Simulation summary

- monoclinic ordered Cd₀.₂Mg₀.₈S (space group Cm): HSE06@PBE theoretical max. energy gap near EF 3.284 eV, theoretical electronic gap between occupied and empty levels 3.284 eV
- GaAl2As3 (space group P3m1), In substituting for Ga (site 2 of 2), 1 in 8: PBE0@PBE theoretical max. energy gap near EF 2.183 eV, theoretical electronic gap between occupied and empty levels 2.183 eV
- tetragonal InGaAl₂N₄ (space group P-42m): HSE06@PBE theoretical max. energy gap near EF 3.095 eV, theoretical electronic gap between occupied and empty levels 3.095 eV
- rhombohedral ordered Ge₀.₁Si₀.₉ (space group R3m), neutral Ge-on-Si antisite (site 3 of 9), 30-atom cell: DFT-LDA theoretical max. energy gap near EF 0.430 eV, theoretical electronic gap between occupied and empty levels 0.430 eV
- monoclinic Th₂N₂BrCl (space group P2₁/m), substitutional S on the Br site, 1 in 4: HSEsol theoretical max. energy gap near EF 2.716 eV, theoretical electronic gap between occupied and empty levels 0.379 eV, total magnetization of the cell 1 μB, largest local magnetic moment (spin contribution) 0.550 μB
- Sc2CdS4 (space group I41/amd), Zn substituting for Cd, 1 in 4: DFT (PBEsol) theoretical max. energy gap near EF 0.701 eV, theoretical electronic gap between occupied and empty levels 0.701 eV [measured: undoped Sc2CdS4 (spinel, Fd-3m): band gap 2.3 eV]
- trigonal ordered Mg₀.₅Zn₀.₅O (space group P3m1), substitutional Fe on the Zn site, 1 in 9: DFT (PBEsol) (remark: doubtful: the moment doesn't fit the electron count, so bands are partly filled on this k-mesh) theoretical max. energy gap near EF 1.006 eV, theoretical electronic gap between occupied and empty levels 0.000 eV [measured: Mg0.5Zn0.5O (alloy, P63mc): band gap 4.5 eV (film)]
- orthorhombic RuS₂ (ruthenium disulfide) (space group Pnnm), substitutional Co on the Ru site, 1 in 8: DFT (PBEsol) theoretical max. energy gap near EF 0.237 eV, theoretical electronic gap between occupied and empty levels 0.000 eV [measured: undoped RuS2 (Pa-3): band gap 1.3 eV (single crystal, optical)]
- InGaAs2 (space group P3m1), neutral As vacancy (next to 1 Ga and 3 In), 36-atom cell: r2SCAN meta-GGA theoretical max. energy gap near EF 0.455 eV, theoretical electronic gap between occupied and empty levels 0.000 eV [measured: Ga0.5In0.5As (alloy): band gap 0.8 eV (polycrystal, 100 K, direct, n = 5e16 to 2.5e18 cm-3, photoconductivity)]
- monoclinic SnGeSiN₄ (space group Pm), neutral vacancy on the Sn sublattice (site 1 of 2), 28-atom cell: PBE+D3 (remark: doubtful: the moment doesn't fit the electron count, so bands are partly filled on this k-mesh) theoretical max. energy gap near EF 0.609 eV, theoretical electronic gap between occupied and empty levels 0.000 eV
- tetragonal Li₅CuO₂S (space group P4/mmm), neutral Li-on-Cu antisite, 36-atom cell: DFT (PBE) theoretical max. energy gap near EF 2.493 eV, theoretical electronic gap between occupied and empty levels 2.493 eV
- orthorhombic SrZrO₃ (strontium zirconate) (space group Imma), substitutional Hf on the Zr site, 1 in 6: HSE06@PBE theoretical max. energy gap near EF 5.484 eV, theoretical electronic gap between occupied and empty levels 5.484 eV